First-principles data

| compound | space group | case | experimental value | theory | remark | result |
|---|---|---|---|---|---|---|
| AuTi | No. 123 | - | AuTi (Pm-3m): volume = 17.23 Å³/atom (diffraction) | N12 | - | cell volume per atom 16.4 A^3/atom |
| SnZnSr | No. 194 | - | - | PET-OMAD-S (machine-learned potential) | - | Hill-averaged shear modulus GH 30.74 GPa; VRH-averaged elastic modulus E 73.72 GPa; elastic stiffness constant C11 111.1 GPa; elastic stiffness constant C12 21.37 GPa; elastic stiffness constant C13 24.98 GPa; elastic stiffness constant C33 40.98 GPa |
| In2Fe2LaB | No. 123 | - | - | DFT-PBEsol | without LO-TO splitting | highest-frequency Γ mode without LO–TO splitting 516 1/cm |
| zinc blende Si0.5Ge0.5 | No. 216 | - | Si0.5Ge0.5 (alloy, amorphous): optical gap = 1.43 eV (film, hydrogenated a-Si,Ge:H, about 50 at.% Ge, magnetron sputtered, Tauc plot) | DFT-PBEsol | - | computed band gap 0.46 eV |
| V6B3C | No. 38 | - | - | DFT-r2SCAN | without LO-TO splitting | highest-frequency Γ mode without LO–TO splitting 772 1/cm |
| TcKRb2O4 | No. 82 | at 2.5 GPa | - | optB88-vdW | - | computed band gap 0.90 eV |
| BaLa2Hg3 | P4/mmm | on the lattice of CaLa2Hg3 | - | DFT-PBEsol | - | D(E) averaged from about 0.2 eV below to about 0.2 eV above EF 1.022 states/eV per atom |
| InHg2CuSe4 | No. 82 | - | - | SevenNet-l3i5 (machine-learned potential) | - | Hill-averaged shear modulus GH 16.02 GPa; VRH-averaged elastic modulus E 43.23 GPa; elastic stiffness constant C11 61.69 GPa; elastic stiffness constant C12 41.72 GPa; elastic stiffness constant C13 40.95 GPa; elastic stiffness constant C33 59.43 GPa |
| ordered Cs1.5Rb0.5Te | No. 115 | +0.75% biaxial strain in the (001) plane | - | DD-RSH-CAM+SOC | - | computed Eg^dir 3.486 eV |
| Ir2Ni | No. 164 | on the lattice of RuIr2 | - | optB88-vdW | - | D(E) averaged from about 0.2 eV below to about 0.2 eV above EF 1.477 states/eV per atom; mean Fermi speed 3.551 10⁵ m/s; spin polarisation near the Fermi level -21.22 %; maximum local spin moment 0.402 μB |
| Ni5Sc | No. 216 | - | - | PET-OMat-S (machine-learned potential) | - | longitudinal wave velocity of the polycrystalline aggregate 5.874 km s⁻¹; polycrystalline shear wave velocity 3.148 km s⁻¹; Debye temperature ΘD from the average sound velocity 452.5 K |
| GaCd2CuSe4 | No. 82 | - | - | DFT-r2SCAN | - | computed Eg^dir 0.498 eV |
| 3R-Ta2CS2 | - | - | - | rVV10 | without LO-TO splitting | highest-frequency Γ mode without LO–TO splitting 573 1/cm |
| cadmoselite (CdSe) | - | -1.5% uniaxial strain along [11-20] | - | DFT-r2SCAN | - | wavenumber of the lowest-lying optical phonon at the Brillouin zone centre (negative if imaginary) 33.15 1/cm |
| Al2CuRh | No. 123 | - | - | DFT-r2SCAN | - | formation energy from the elements -0.69 eV per atom |
| MoW3S3Se5 | No. 156 | -1% biaxial strain in the (0001) plane | - | HISS | - | computed Eg^dir 1.457 eV |